First-principles data

## rhombohedral In₄S₃Se₃ (space group R32, no. 155), (101̄0) in-plane biaxial strain of -2.4%
GGA-PBE results
remark: without LO-TO splitting
highest phonon wavenumber at q = 0 (without LO–TO splitting): 283 cm^-1

## Zr2S3Se (space group P3m1)
PBE+D3(BJ) results
bulk elastic modulus: 40 GPa

## rhombohedral AlLiS₂ (space group R3̄m, no. 166)
PET-OMat-S (machine-learned potential) results
remark: without LO-TO splitting
highest phonon wavenumber at q = 0 (without LO–TO splitting): 461 cm^-1

## tetragonal Nb₂CaBaO₆ (space group P4/mmm, no. 123), (001) in-plane biaxial strain of -3%
GGA-PBEsol results
cell parameter a: 3.911 Å
lattice constant c: 8.207 Å
mass per unit volume: 6.074 g/cm3
average nearest-neighbour interatomic distance: 2.137 Å
smallest first-neighbour distance of niobium: 1.956 Å
longest Nb bond length in the first coordination shell: 2.105 Å

## SnF2 (space group Fm-3m)
GGA-PBEsol results
atomic volume: 16 Å³ per atom
measured: SnF2 (P212121): volume = 18.11 Å³/atom (diffraction)

## cubic Cr₃Ge (space group Pm3̄n, no. 223), (001) in-plane biaxial strain of -1%
PET-OMAD-S (machine-learned potential) results
total energy per atom referenced to zero strain: 3.754 meV/atom
average in-plane normal stress (+ tensile, − compressive): -5.222 GPa

## HfSiO4 (space group P2)
GGA-PBE results
computed Eg: 4.8 eV
measured: HfSiO4 (amorphous): band gap = 6.0 eV

## Pb3ZrTi2O9 (space group Pmm2), +1% biaxial strain in the (100) plane
r²SCAN results
remark: doubtful
effective mass of electrons: 1.27 m0

## monoclinic Ge₄SeS₃ (space group Pm, no. 6)
GGA-PBE results
mass per unit volume: 4.489 g/cm3
average nearest-neighbour interatomic distance: 2.555 Å

## orthorhombic Al₂In₃Sb₅ (space group Imm2, no. 44)
SevenNet-0 (machine-learned potential) results
formation energy: -0.1 eV atom⁻¹

## tetragonal ScSbGe₂Te₂ (space group P4mm, no. 99), (001) in-plane biaxial strain of -1%
GGA-PBEsol results
remark: doubtful
DOS near EF (about ±0.2 eV): 0.472 states/eV per atom

## beta-MoGe2 (space group I4/mmm)
GGA-PBEsol results
atomic volume: 15 Å³ per atom
measured: MoGe2 (Pnma): volume = 15.65 Å³/atom (diffraction)

## T′-CuLa₂O₄ (space group I4/mmm, no. 139), sheared by +1.5% between the [100] and [001] axes
GGA-PBEsol results
total energy per atom referenced to zero strain: 0.465 meV/atom
tangential stress: 0.714 GPa

## TiPbS2Se2 (space group P3m1)
rev-vdW-DF2 results
atomic volume: 23 Å³ per atom

## cubic GaIn₃N₄ (space group P4̄3m, no. 215)
GGA-PBE results
atomic volume: 15 Å³ per atom

## monoclinic Al₄Ga₂PAs₅ (space group Cm, no. 8)
MACE-MPA-0 (machine-learned potential) results
bulk elastic modulus: 80 GPa